1. PdSeO3 (C2/m), C on O's site, site 4i at 0.11 0 0.87: r2SCAN+rVV10 with HSE06 band edges trap level E_t − E_v (0/−) 1.30 eV, trap depth E_c − E_t (0/−) 0.89 eV
2. Cu2ZnSnS4 (Pmn21), (010) surface, ending in 2 S over 2 Cu: DFT (r2SCAN) mean tensile surface stress (τ_11 + τ_22)/2 -0.1 N/m
3. beta-trisilicon tetranitride, pair made of a germanium-for-silicon substitution and a germanium-for-silicon substitution: hybrid DFT (HSE06) (remark: Ge_Si–Ge_Si(-4) has rearranged away from the named sites; Ge_Si–Ge_Si(-4) may not be converged; some electrons of Ge_Si–Ge_Si(-4) may be the host's own) pair binding energy (n-type limit, E_F = E_c, positive if bound) -1.47 eV
4. rhombohedral chromic sulfide: DFT (r2SCAN) net spin moment 0.00 Bohr magnetons per atom
5. C15 Ni2Sc (110) surface, terminated by a half layer of Ni, with ScNi beneath: DFT (r2SCAN) shift of the outer Ni atoms toward the vacuum, relative to the slab midplane -0.23 Å
6. Al7Cu2LaY2 (0001) surface (R-3m, #166), terminated by a half layer of Al, with Y beneath: DFT (r2SCAN) surface energy per unit area 1.52 J/m2
7. Gd5O12Y3 (101) surface (I212121, #24), GdO2-terminated, with O beneath, from the bulk band edges: DFT (r2SCAN) ionization potential (IP) 5.06 eV
8. Br4HgPb (C2/m, #12): r2SCAN+rVV10 calculated E_g (monolayer) 2.31 eV, calculated lowest single-layer direct bandgap 2.70 eV, calculated monolayer band gap with spin-orbit coupling 2.28 eV
9. Cr5Ge3 (I4/mcm, #140), dilute-limit P incorporation: DFT (r2SCAN) (remark: it replaces Ge) solution energy referenced to the solute chemical potential at saturation 0.48 eV, volume difference relative to the pure host -4.1 Å³ per solute atom
10. Lu2O4 (C2/m, #12), interstitial hydrogen atom, in equilibrium with the competing phases the host would decompose into: r2SCAN with HSE06 band edges charge-state +1 formation energy (E_F at the VB maximum) -0.06 eV, charge-state 0 formation energy (E_F at the VB maximum) 2.35 eV, charge-state -1 formation energy (E_F at the VB maximum) 4.51 eV
11. CrFInO4 (11-1) surface (C2/m, #12), terminated by O (out of CrO), with Cr (out of CrO) and 2 O beneath, from the bulk band edges: hybrid DFT (HSE06) CBM depth below vacuum 6.13 eV
12. BiO4Zr (01-1) surface (P-1, #2), O-terminated, with O and O beneath: DFT (r2SCAN) shift of the outer O atoms toward the vacuum, relative to the slab midplane -0.69 Å
13. w-aluminium nitride, pair made of a magnesium-for-aluminum substitution and a boron-for-aluminum substitution: PBE0 pair binding energy (B_Al⁺ + Mg_Al⁰ → (B_Al-Mg_Al)⁺, positive if bound) 0.50 eV, pair binding energy (B_Al⁰ + Mg_Al⁰ → (B_Al-Mg_Al)⁰, positive if bound) 0.82 eV, pair binding energy (B_Al⁰ + Mg_Al⁻ → (B_Al-Mg_Al)⁻, positive if bound) 0.12 eV
14. ordered CdSe0.25S0.75 (Pmn21, #31), nitrogen-for-selenium substitution: hybrid DFT (HSE06) (remark: further charges may be stable) trap level E_t − E_v (+/0) 0.05 eV, trap depth E_c − E_t (+/0) 1.99 eV, trap level E_t − E_v (0/−) 0.46 eV, trap depth E_c − E_t (0/−) 1.58 eV
15. Cu2AlS3 (Imm2), (031) surface, ending in Cu2Al over 3 S: DFT (r2SCAN) WF 5.06 eV
16. AlSbTeZn (R3m, #160), antisite tellurium on the antimony sublattice: hybrid DFT (HSE06) trap level E_t − E_v (+/−) 1.90 eV, trap depth E_c − E_t (+/−) 0.15 eV
17. RhVTe4 (Cm): r2SCAN+rVV10 single-layer total magnetization 0.56 μB per formula unit, layer thickness d (between outermost atomic centres) 3.71 Å, centre-to-centre layer separation in the crystal 6.25 Å, minimum interatomic separation between neighbouring layers 3.68 Å
18. BiIn2S4 (110) surface (Imma, #74), terminated by a half layer of In, with S beneath: r2SCAN+rVV10 WF 4.44 eV
19. AsCa8I4P3 (R-3m, #166), calcium monovacancy, Wyck. 6c, x/a = 0, y/b = 0, z/c = 0.27: r2SCAN+rVV10 with HSE06 band edges trap level E_t − E_v (−/2−) 1.10 eV, trap depth E_c − E_t (−/2−) 1.17 eV
20. Al23V4 (10-11) surface (P63/mmc, #194), Al-terminated, with Al and 6 Al beneath: DFT (r2SCAN) WF 4.48 eV
21. Ag2Al2SeS3 (C2), F on Se's site, in the growth that favours it most: r2SCAN with HSE06 band edges charge-state +1 formation energy (E_F at the VB maximum) 0.17 eV, charge-state 0 formation energy (E_F at the VB maximum) 2.79 eV, charge-state -1 formation energy (E_F at the VB maximum) 4.50 eV
22. monoclinic gallium sesquioxide, pair made of a silicon-for-gallium substitution and a carbon-for-oxygen substitution: PBE0 (remark: C_O–Si_Ga(+5) may not be converged) trap level E_t − E_v (5+/+) 2.50 eV
23. m-hafnium(IV) oxide, pair made of a zirconium-for-hafnium substitution and a lutetium-for-hafnium substitution: hybrid DFT (HSE06) trap level E_t − E_v (+/0) 0.25 eV, trap depth E_c − E_t (+/0) 5.44 eV, trap level E_t − E_v (0/−) 0.47 eV, trap depth E_c − E_t (0/−) 5.22 eV
24. In0.938Co0.062Sb (F-43m, #216), randomly mixed alloy: r2SCAN+rVV10 average volume per atom 33.9 Å^3/atom
25. B-type yttrium sesquioxide: DFT (r2SCAN) average volume per atom 13.8 Å^3/atom; vs experiment: Y2O3 (Ia-3): volume = 14.90 Å³/atom (295 K, diffraction)
26. perovskite GaO3Y, antisite gallium on the yttrium sublattice: DD-RSH-CAM (remark: further charges may be stable) trap level E_t − E_v (2+/+) 1.10 eV, trap depth E_c − E_t (2+/+) 5.90 eV, trap level E_t − E_v (+/0) 1.32 eV, trap depth E_c − E_t (+/0) 5.68 eV, trap level E_t − E_v (0/2−) 5.59 eV, trap depth E_c − E_t (0/2−) 1.41 eV
27. MnO6PdTe (0001) surface (P-31c, #163), terminated by a half layer of Mn, with 3 O beneath, from the bulk band edges: r2SCAN+U ionization potential (IP) 6.51 eV
28. Mg4N4Zr (P-1, #2), aluminum-for-zirconium substitution: r2SCAN with HSE06 band edges zero-phonon line (ZPL) for electron capture at q = 0 1.61 eV, structural relaxation energy after a defect of charge 0 captures an electron 0.60 eV, mean energy of the phonons coupled to electron capture by a center of charge 0 60 meV, lower bound to the Huang-Rhys S factor for electron capture at a centre in charge state 0 9.9, classical activation energy for non-radiative electron capture by a centre of charge 0 0.43 eV, emission peak energy for radiative electron capture in charge state 0 1.01 eV
29. SrCa2Se3 (P-3m1), F on Se's site, site 2d at 1/3 2/3 0.82, in the growth that favours it most: r2SCAN+rVV10 with HSE06 band edges E_form (E_F at midgap) -0.12 eV
30. Y2Ni3Si5 (Ibam), (021) surface, ending in Y2Ni3Si5 over Y2Ni3Si5: DFT (r2SCAN) shift of the outer Y atoms toward the vacuum, relative to the slab midplane -0.05 Å
31. graphite (carbon) (P63/mmc, #194), dilute-limit Ir incorporation: r2SCAN+rVV10 (remark: it replaces C) enthalpy of dissolution of the solute from its elemental form 5.59 eV, solution energy referenced to the solute chemical potential at saturation 5.59 eV, volume difference relative to the pure host 6.7 Å³ per solute atom
32. zircon-type ZrSiO4, nitrogen–vacancy pair moving on the oxygen sublattice, singly positive: DFT (r2SCAN) (remark: In r2SCAN a form with the empty site further from the guest, or the host further rearranged, lies up to 0.5 eV below the lowest compact form; The r2SCAN search in 96 sites also met a path whose top is at only about 1.8 eV; this method missed its lab check) [1 0 0] migration barrier 2.08 eV